BEEF-vdW predicts that Mn₂O₃ (Pbca) has a lattice constant a of 9.508 Å, a lattice constant b of 9.582 Å and a lattice constant c of 9.518 Å. In experiments on it, a = 9.412, b = 9.418, c = 9.423 Å (diffraction, on the paper's own axes). rev-vdW-DF2 predicts that dolomite CaMg(CO₃)₂ has a lattice constant a of 4.830 Å and a lattice constant c of 15.924 Å. Experimentally, it has a = 4.806, c = 16.006 Å (dolomite). DFT (PBE) predicts that rock-salt RbCl (Fm-3m) has a lattice constant a of 6.700 Å. Measurements on it find a = 6.58 Å (rock-salt, 298 K). RPBE gives B20 CoSi (P213) a lattice constant a of 4.458 Å. Measurements on it find a = 4.447 Å (FeSi type (B20), X-ray diffraction). r2SCAN+D4 predicts that monoclinic double perovskite Sr₂YNbO₆ has a lattice constant a of 5.795 Å, a lattice constant b of 5.875 Å, a lattice constant c of 10.046 Å and a cell angle β of 125.02 degrees. HSEsol gives KClO4 (Pnma) a lattice constant a of 8.759 Å, a lattice constant b of 5.663 Å and a lattice constant c of 7.229 Å. In the lab, it shows a = 8.82 Å (oP24, on the paper's own axes). OFR2 gives epsilon-Cu3Sn (Cmcm) a lattice constant a of 5.449 Å, a lattice constant b of 47.722 Å and a lattice constant c of 4.256 Å. Experimentally, it has a = 5.519, b = 47.768, c = 4.332 Å (293 K, diffraction, on the paper's own axes). rev-vdW-DF2 predicts that La₂O₂Te (I4/mmm) has a lattice constant a of 4.117 Å and a lattice constant c of 13.017 Å. Measurements on La2O2Te (I4/mmm) find a = 4.123, c = 13.096 Å (diffraction). HSE06+D3 gives CaC₂ (I4/mmm) a lattice constant a of 3.818 Å and a lattice constant c of 6.340 Å. In the lab, CaC2 (I4/mmm) shows a = 3.87, c = 6.37 Å (C11, CaC2 type, form stable below 480 C). r2SCAN0 gives RbSn2Br5 (I4/mcm) a lattice constant a of 8.480 Å and a lattice constant c of 15.006 Å. As measured, it has a = 8.433, c = 14.735 Å (tetragonal, (NH4)Pb2Br5 type, 295 K, neutron powder diffraction). AM05 predicts that pyrite-type ZnS₂ has a lattice constant a of 5.901 Å. Measurements on it find a = 5.954 Å (pyrite, synthesized under high pressure). AM05 gives Sr₂Bi₂O₅ (Pnma) a lattice constant a of 14.448 Å, a lattice constant b of 6.168 Å and a lattice constant c of 7.668 Å. Experiment gives it a = 14.293, b = 6.172, c = 7.651 Å (XRD, on the paper's own axes). OFR2 predicts that 1T-NiTe₂ (P-3m1) has a lattice constant a of 3.839 Å and a lattice constant c of 5.242 Å. In experiments on it, a = 3.869, c = 5.308 Å (melonite, cadmium iodide type). BLYP gives Zn3As2 (P42/nmc) a lattice constant a of 8.654 Å and a lattice constant c of 12.328 Å. When it is measured, a = 8.316, c = 11.76 Å (Zn3P2 type). vdW-DF2 gives kagome metal CsTi₃Bi₅ a lattice constant a of 5.979 Å and a lattice constant c of 10.008 Å. revTPSS gives α-MoO₃ (remark: it relaxed far from the starting structure) a lattice constant a of 17.799 Å, a lattice constant b of 3.703 Å and a lattice constant c of 3.906 Å. In the lab, it shows a = 3.97, b = 13.86, c = 3.71 Å (orthorhombic alpha, Pbnm setting, X-ray diffraction, on the paper's own axes).